DFT results

VSe₂, sheet, biaxially strained in plane by +1.6%; DFT-PBEsol (remark: not the ground state; without LO-TO splitting); highest Γ-point phonon frequency: 354 cm^-1
Mo3Al5 (space group P4/mmm); MACE-MPA-0 (machine-learned potential) (remark: without LO-TO splitting); highest Γ-point phonon frequency: 312 cm^-1
spinel Ga₂MgO₄, at 3 gigapascals; DFT-PBEsol (remark: without LO-TO splitting); highest Γ-point phonon frequency: 697 cm^-1; vs lab value: Ga2MgO4 (alloy, Fd-3m) at ambient pressure: highest zone-centre phonon 752.2 cm⁻¹ (Raman)
AlGa₂P₂N (space group P3m1, no. 156); MACE-MPA-0 (machine-learned potential) (remark: without LO-TO splitting); highest Γ-point phonon frequency: 578 cm^-1
GaMnPt₂ (space group Fm-3m, no. 225); DFT-PBEsol (remark: without LO-TO splitting); highest Γ-point phonon frequency: 218 cm^-1
Hg₃Se₂Te (space group P3m1, no. 156); Stillinger-Weber (force field) (remark: without LO-TO splitting); highest Γ-point phonon frequency: 211 cm^-1
C15 Pt₂Na (space group Fd-3m, no. 227), at 2.5 gigapascals; DFT-PBE (remark: without LO-TO splitting); highest Γ-point phonon frequency: 246 cm^-1
CuPbCeO₄ (space group I4mm, no. 107); SevenNet-0 (machine-learned potential) (remark: without LO-TO splitting); highest Γ-point phonon frequency: 479 cm^-1
Ti₂LaKO₆ (space group P4/mmm, no. 123), under biaxial strain of +2.4% in the (001) plane; DFT-PBEsol (remark: without LO-TO splitting); highest Γ-point phonon frequency: 767 cm^-1
CdBrI, sheet, biaxially strained in plane by +0.8%; DFT-PBE (remark: without LO-TO splitting); highest Γ-point phonon frequency: 150 cm^-1
hexagonal LiO, [11-20] axis strained uniaxially by +1%; DFT-PBEsol (remark: without LO-TO splitting); highest Γ-point phonon frequency: 829 cm^-1; vs lab value: unstrained LiO (P63/mmc): highest zone-centre phonon 790 cm⁻¹ (powder, Raman)
MoTi (space group Cmmm, no. 65), [010] axis strained uniaxially by +0.5%; SevenNet-l3i5 (machine-learned potential) (remark: without LO-TO splitting); highest Γ-point phonon frequency: 225 cm^-1